Computed values

| Formula | Symmetry | Case | Method | Volume per atom [Å³/atom] | experiment |
|---|---|---|---|---|---|
| HfCu$_2$In | Fm$\bar{3}$m | - | LDA | 15.2 | - |
| InGaAlP$_3$ | P3m1 | - | r2SCAN | 22.1 | - |
| MgZnO$_2$ | P3m1 | -2% isotropic strain within the (0001) plane | PET-OMat-S (machine-learned potential) | 12.0 | - |
| ScInN$_2$ | P4/mmm | at p = 12 GPa | LDA | 11.0 | - |
| Ca$_2$N | R$\bar{3}$m | at p = 2 GPa | MACE-MPA-0 (machine-learned potential) | 22.1 | Ca2N (R-3m) at ambient pressure: volume 24.02 Å³/atom (298 K, diffraction) |
| CuPt | P$\bar{6}$m2 | - | PET-OMat-S (machine-learned potential) | 14.0 | - |
| GaAl$_2$AsP$_2$ | P3m1 | - | PBE | 21.7 | - |
| rock salt LiBr | - | - | r2SCAN+rVV10 | 20.1 | volume 20.81 Å³/atom (diffraction) |
| antifluorite Rb2Se | Fm-3m | - | SevenNet-0 (machine-learned potential) | 44.8 | volume 42.97 Å³/atom (diffraction) |
| Nb$_2$C | P$\bar{3}$m1 | - | r2SCAN | 14.1 | - |
| LiLuO$_2$ | I4$_1$/amd | - | PBEsol | 11.7 | - |
| Nb$_4$Si$_2$CN | P$\bar{3}$m1 | - | RPBE | 14.2 | - |
| Sr | Fm$\bar{3}$m | - | vdW-DF2 | 50.3 | volume 56.32 Å³/atom (diffraction) |
| HfSiC$_2$ | P$\bar{4}$m2 | +0.75% isotropic strain within the (001) plane | PBEsol | 13.0 | - |
| HfZrTi2N2 | Amm2 | - | r2SCAN | 14.0 | - |
| GaInN$_2$ | R3m | - | revPBE+D3(BJ) | 13.7 | - |